DFT results

SrPtZn(11-20) slab (P-6m2), slab thickness = 10.8 Å / HSE12s+SOC / calculated band gap: 0.00 eV
MnFe3Co (Imm2) / r2SCAN (remark: doubtful: the result may owe much to the strain of another method's geometry) / largest spin moment on one atom: 3.002 μB
CdHgZn6Te3Se5 (Cm) / MACE-MPA-0 (machine-learned potential) / shear modulus (Hill average): 18.70 GPa / Young's modulus (Hill average): 49.47 GPa / highest zone-centre vibration of the computed cell: 203.9 cm⁻¹ / energy of mixing from CdHgZn6Te8 and CdHgZn6Se8 in the Cm structure: 26.38 meV/atom / Poisson's ratio (Hill average): 0.322 / longitudinal speed of sound in a polycrystal: 3.576 km/s
Sc2AsSe (P63/mmc) / HISS / density of states within about 0.4 eV of the Fermi level: 0.354 states/eV per atom
Mg2RhAu(110) slab (P4/mmm), slab thickness = 11.4 Å / MS-B86bl (remark: doubtful: it includes the strain energy of another functional's geometry) / surface energy: 1.26 J/m2
TaMoN(110) slab (P4/nmm), slab thickness = 10.8 Å / MS-B86bl / work function: 3.58 eV
HfAu4Ga(100) slab (Cmmm), slab thickness = 7.3 Å / HSE06 / density of states within about 0.2 eV of the Fermi level: 0.398 states/eV per atom
PdGaO2 (R-3m) / MACE-MPA-0 (machine-learned potential) / volume: 12.0 Å³/atom
FeSi-type ruthenium monosilicide (P2_13) / HSEsol / calculated widest gap near the Fermi level: 0.746 eV / calculated gap between filled and empty levels: 0.746 eV [lab value: band gap 0.31 eV (activated resistivity)]
YSc4CuS8 (R3m), neutral point defect Vac_Sc (4-fold site), 28 atoms per supercell, pure elements as reference / PET-OMat-S (machine-learned potential) / formation energy: 6.67 eV
SrCaGa4 (F-43m), neutral Sr-on-Ca antisite, 48-atom cell / HSE06 (remark: doubtful) / density of states within about 0.4 eV of the Fermi level: 0.460 states/eV per atom
LaY5N6 (C2/m), Sc substituting for Y (site 2 of 3), 1 in 20 / r2SCAN / substitution energy: 0.20 eV